Calculated properties

| crystal | symmetry | case | measured | theory | calculated lowest direct bandgap [eV] |
|---|---|---|---|---|---|
| cubic perovskite CsCdF3 | Pm-3m | -2% biaxial strain in the (001) plane | - | WC | 4.403 |
| barium bismuth tantalum oxide (Ba2BiTaO6) | C2/m, no. 12 | -1% biaxial strain in the (001) plane | Ba2BiTaO6 (R-3): band gap = 3.2 eV (film, 40 nm, optical absorption) | PBE0@PBE | 4.185 |